Simulation summary

AgNCO in R3m, on the lattice of NaNCO by PBEsol → electron effective mass m* 0.68 m₀
W<sub>3</sub>Ti<sub>5</sub>C<sub>4</sub> in R3m, -1% biaxial strain in the (0001) plane by PBEsol → volume 12 Å³/atom
Sb<sub>2</sub>SeTe<sub>2</sub>, 2D slab, +0.5% biaxial strain in its plane by PBEsol → E<sub>vac</sub> − E<sub>VBM</sub> 5.0 eV
Sr2ScNiO5 in Ima2 by PBE+U → magnetization M 0.0 Bohr magnetons per atom
AsPN2Cl4 in Cm by LDA → theoretical lowest direct bandgap 2.773 eV
elpasolite (AlNaK<sub>2</sub>F<sub>6</sub>) by PBEsol → lattice parameter along the a axis 8.121 Å, theoretical density 3.003 g/cm3, mean nearest-neighbour distance 2.073 Å, minimum first-shell coordination distance d<sub>min</sub> of F 1.819 Å, longest F–X distance (X = first-shell neighbor) 1.819 Å [observed: a = 8.116 Å (diffraction), density = 3.002 g/cm³ (elpasolite, calculated from X-ray cell)]
ZrSnSe<sub>4</sub> in I-4, +3% biaxial strain in the (001) plane by r2SCAN → lattice parameter along the a axis 6.202 Å, unit-cell parameter c 10.54 Å, theoretical density 4.306 g/cm3, mean nearest-neighbour distance 2.547 Å, minimum first-shell coordination distance d<sub>min</sub> of Se 2.546 Å, longest Se–X distance (X = first-shell neighbor) 2.552 Å
Ge2Si3C3Sn2 in R3m by MACE-MPA-0 (machine-learned potential) (remark: without LO-TO splitting) → highest Γ-point phonon frequency 665 cm⁻¹
Ge2SSe in P21/m by rev-vdW-DF2 → minimum first-shell coordination distance d<sub>min</sub> of Se 2.581 Å, longest Se–X distance (X = first-shell neighbor) 2.597 Å
Al<sub>3</sub>InZn<sub>2</sub>O<sub>8</sub> in Cm by revPBE+D3(BJ) → theoretical electronic band gap 1.6 eV
Al<sub>2</sub>Ni in P-3m1, -0.8% uniaxial strain along [0001] by r2SCAN (remark: doubtful) → average band velocity magnitude at E<sub>F</sub> 6.153 10⁵ m/s
MoO<sub>2</sub>, 2D slab, +2% biaxial strain in its plane by PBEsol → mean nearest-neighbour distance 2.039 Å, thickness between the outermost atoms 2.406 Å, minimum first-shell coordination distance d<sub>min</sub> of O 2.039 Å, longest O–X distance (X = first-shell neighbor) 2.039 Å
MnBi2Te4, sheet by r2SCAN → electron affinity χ 4.0 eV
ReVSe<sub>4</sub> in P-6m2 by r2SCAN → density of states N(E) averaged over approximately E<sub>F</sub> ± 0.2 eV 0.547 states/eV per atom, near-E<sub>F</sub> spin polarization 6.64 %, largest on-site spin moment 0.854 Bohr magnetons
SnZrSr<sub>2</sub>O<sub>6</sub> in P4mm by PBE → electron effective mass m* 0.32 m₀
I2O5 in P21/c, -3% biaxial strain in the (010) plane by MACE-MPA-0 (machine-learned potential) → strain energy 4.864 meV atom⁻¹, average in-plane normal stress (+ tensile, − compressive) -1.618 GPa
CoSO<sub>4</sub> in Cmcm, -1.2% biaxial strain in the (100) plane by r2SCAN → magnetization M 0.5 Bohr magnetons per atom
TaNb in Cmmm by r2SCAN → lowest zone-centre optic mode frequency (negative when imaginary) 115.1 cm⁻¹
Si2N2O in Cmc21 by LDA → volume 12 Å³/atom [observed: volume = 11.81 Å³/atom (diffraction)]
Mn6AlGe in P4/mmm by PET-OMat-S (machine-learned potential) (remark: not the ground state; doubtful: it relaxed to a cell whose proportions differ from the given one's by over 8%; without LO-TO splitting) → highest Γ-point phonon frequency 368 cm⁻¹
Co2GaAl in P4/mmm, +3% uniaxial strain along [110], other dimensions held by r2SCAN → density of states N(E) averaged over approximately E<sub>F</sub> ± 0.2 eV 0.482 states/eV per atom, average band velocity magnitude at E<sub>F</sub> 2.399 10⁵ m/s
PtCo in Pm-3m, on the lattice of CoTi by PBE → mean nearest-neighbour distance 2.585 Å, average of the 8 shortest interatomic distances from the Pt site 2.585 Å
hexagonal WC in P-6m2 by r2SCAN → density of states N(E) averaged over approximately E<sub>F</sub> ± 0.2 eV 0.129 states/eV per atom
NbSe<sub>2</sub>, 2D slab by r2SCAN → work function 5.7 eV
ordered Ga<sub>0.25</sub>Al<sub>0.75</sub>As in Amm2 by GFN1-xTB (tight binding) → lowest zone-centre optic mode frequency (negative when imaginary) 40.39 cm⁻¹
ordered In<sub>0.25</sub>Al<sub>0.75</sub>N in P3m1, -1.5% biaxial strain in the (0001) plane, other dimensions held by MACE-MPA-0 (machine-learned potential) → strain energy 7.140 meV atom⁻¹, average in-plane normal stress (+ tensile, − compressive) -6.574 GPa
AlBNAs in P-6m2 by PBE+D3(BJ) (remark: without LO-TO splitting) → highest Γ-point phonon frequency 947 cm⁻¹
Cd<sub>2</sub>Y in P6/mmm, +4.5% biaxial strain in the (11-20) plane, other dimensions held by PET-MAD-S 1.6 (machine-learned potential) → strain energy 36.16 meV atom⁻¹, average in-plane normal stress (+ tensile, − compressive) 4.806 GPa
IrRu<sub>5</sub> in R32 by MACE-MPA-0 (machine-learned potential) → G<sub>VRH</sub> 224.2 GPa, isotropic Young's modulus in the Voigt–Reuss–Hill (VRH) scheme 561.3 GPa, c<sub>11</sub> 719.4 GPa, c<sub>12</sub> 219.6 GPa, c<sub>13</sub> 212.4 GPa, c<sub>33</sub> 667.8 GPa
cubic perovskite RbGeI<sub>3</sub>, at 1.5 GPa by HSE06@PBE → theoretical lowest direct bandgap 0.853 eV
zinc-blende AlAs, +1.5% uniaxial strain along [111], other dimensions held by PBEsol → electron effective mass m* 0.32 m₀ [observed: unstrained AlAs (zincblende, F-43m): electron mass = 0.35 m_e (X minimum)]
rhombohedral As, +1.2% uniaxial strain along [1-100] by LDA → strain energy 1.104 meV atom⁻¹, uniaxial stress (+ tensile, − compressive) 1.414 GPa